The neutral hydrogen interstitial in face-centered cubic Ti (27-atom supercell) was studied in PW91, where its mean density of states in a window of roughly ±0.4 eV centred on EF equals 1.571 states/eV per atom.
Within optB88-vdW, Rh is found to have a mean density of states in a window of roughly ±0.4 eV centred on EF of 1.438 states/eV per atom.
Within PBE+D3, a chlorine atom occupying a selenium lattice site (site 1 of 2) in Sn₄S₃Se₂Te₃ (Pm, #6) (substitution level 1/4) is found to have a mean density of states in a window of roughly ±0.4 eV centred on EF of 0.277 states/eV per atom.
Within r2SCAN, a neutral aluminum monovacancy in PtCuAl₄ (I422, #97) (24-atom supercell) is found to have a mean density of states in a window of roughly ±0.4 eV centred on EF of 0.353 states/eV per atom.
Within PW91, Sc₂CuAg (Fm3̄m, #225) is found to have a mean density of states in a window of roughly ±0.4 eV centred on EF of 0.910 states/eV per atom.
WSnS4 (Pmma) was studied in LDA (remark: doubtful: it relaxed to a cell whose proportions differ from the given one's by over 8%), where its mean density of states in a window of roughly ±0.4 eV centred on EF equals 0.324 states/eV per atom.
A neutral manganese monovacancy (next to 4 Fe and 8 Mn) in Mn₅Fe₃ (I4/mmm, #139) (32-atom supercell) was studied in PBEsol, where its mean density of states in a window of roughly ±0.4 eV centred on EF equals 1.569 states/eV per atom, its spin polarisation near the Fermi level equals -0.04 %, its total magnetic moment per cell equals 0.104 Bohr magnetons and its largest atomic spin magnetic moment equals 0.045 Bohr magnetons.
Within vdW-DF-C09, Nb substituting for W in WVS4 (P-6m2) (1 in 4) is found to have a mean density of states in a window of roughly ±0.4 eV centred on EF of 0.431 states/eV per atom, a spin polarisation near the Fermi level of -15.48 %, a total magnetic moment per cell of 2.89 Bohr magnetons and a largest atomic spin magnetic moment of 0.746 Bohr magnetons.
Within GFN1-xTB (tight binding), CSi5 (P3m1) is found to have a mean density of states in a window of roughly ±0.4 eV centred on EF of 0.086 states/eV per atom.
An arsenic atom occupying a germanium lattice site in LaRu₃GeSi (P6̄c2, #188) (25% As-doped) was studied in LDA (remark: doubtful: the cell's symmetry or starting geometry may have kept it from a lower structure), where its mean density of states in a window of roughly ±0.4 eV centred on EF equals 0.847 states/eV per atom.
Within PBEsol, TaNb₂N₃ (P6̄2m, #189) is found to have a mean density of states in a window of roughly ±0.4 eV centred on EF of 0.105 states/eV per atom.
Ga substituting for Si (site 3 of 7) in Si7CGe6 (Cm) (14.3% Ga) was studied in revPBE, where its mean density of states in a window of roughly ±0.4 eV centred on EF equals 0.157 states/eV per atom.
Mg2Ag (I4/mmm) was studied in PBEsol (remark: doubtful), where its mean density of states in a window of roughly ±0.4 eV centred on EF equals 0.220 states/eV per atom.
A zirconium atom occupying a titanium lattice site in gamma-TiAl (P4/mmm, #123) (6.25% Zr-doped) was studied in PBE, where its mean density of states in a window of roughly ±0.4 eV centred on EF equals 0.861 states/eV per atom.
HfZrC₂ (R3̄m, #166) was studied in r2SCAN (remark: doubtful), where its mean density of states in a window of roughly ±0.4 eV centred on EF equals 0.123 states/eV per atom.
Ge substituting for P (next to 4 Si) in CuSi2P3 (P3m1) (1 in 12) was studied in PBEsol, where its mean density of states in a window of roughly ±0.4 eV centred on EF equals 0.322 states/eV per atom.
Within RPBE, Si substituting for Ga in GaAlBi2 (P3m1) (under +2% of biaxial strain in the (0001) plane, 25% Si) is found to have a mean density of states in a window of roughly ±0.4 eV centred on EF of 0.222 states/eV per atom.
SnSi₃ (R3̄m, #166) was studied in LAK, where its mean density of states in a window of roughly ±0.4 eV centred on EF equals 0.039 states/eV per atom.
Within PBE, neutral antisite phosphorus on the tungsten sublattice in TaNbWP₃ (P3m1, #156) (24-atom supercell) is found to have a mean density of states in a window of roughly ±0.4 eV centred on EF of 0.320 states/eV per atom.
Pt substituting for Rh in CaRh2 (Fd-3m) (1 in 16) was studied in PBEsol, where its mean density of states in a window of roughly ±0.4 eV centred on EF equals 1.012 states/eV per atom.
An indium atom occupying a gold lattice site (next to 8 Au and 4 Pt) in PtAu (P4/mmm, #123) (substitution level 1/12) was studied in PBEsol (remark: doubtful), where its mean density of states in a window of roughly ±0.4 eV centred on EF equals 0.844 states/eV per atom.
Within PBEsol, Ge substituting for N (site 1 of 3) in In2Al2N3P (Pmm2) (16.7% Ge) is found to have a mean density of states in a window of roughly ±0.4 eV centred on EF of 0.261 states/eV per atom.
Cd substituting for Tl in LiPd2Tl (I4/mmm) (1 in 8) was studied in PBE, where its mean density of states in a window of roughly ±0.4 eV centred on EF equals 0.275 states/eV per atom.
Within WC, LaZn3Si2 (P6/mmm) is found to have a mean density of states in a window of roughly ±0.4 eV centred on EF of 0.447 states/eV per atom.
When CaMnSi (P4/nmm) is measured, the ordered moment is 2.84 μB (powder, for Mn, neutron diffraction). CaMnSi (P4/nmm, #129) was studied in PBEsol, where its mean density of states in a window of roughly ±0.4 eV centred on EF equals 0.716 states/eV per atom, its spin polarisation near the Fermi level equals -15.19 % and its largest atomic spin magnetic moment equals 1.904 Bohr magnetons.
Zn substituting for Al in IrCuAl2 (P4/mmm) (6.25% Zn) was studied in PBEsol, where its mean density of states in a window of roughly ±0.4 eV centred on EF equals 0.269 states/eV per atom.
Within PBE, MoW₃Te₈ (Pm, #6) is found to have a mean density of states in a window of roughly ±0.4 eV centred on EF of 0.311 states/eV per atom.
A magnesium atom occupying a lithium lattice site in InLiO (P4/mmm, #123) (doped with 12.5% magnesium, biaxially strained by -1.5% in the ordered crystal's own (001) plane) was studied in PBEsol, where its mean density of states in a window of roughly ±0.4 eV centred on EF equals 0.130 states/eV per atom.
CoAgSiGe (Pmc21) was studied in PBEsol, where its mean density of states in a window of roughly ±0.4 eV centred on EF equals 0.426 states/eV per atom.
Sb substituting for Pb in PbSi5 (P3m1) (1 in 4) was studied in r2SCAN, where its mean density of states in a window of roughly ±0.4 eV centred on EF equals 0.162 states/eV per atom.
Within LAK, CoNiSi₄ (Pmmn, #59) (remark: doubtful) is found to have a mean density of states in a window of roughly ±0.4 eV centred on EF of 0.172 states/eV per atom.
Cr₃Ga (Pm3̄n, #223) was studied in r2SCAN, where its mean density of states in a window of roughly ±0.4 eV centred on EF equals 0.632 states/eV per atom.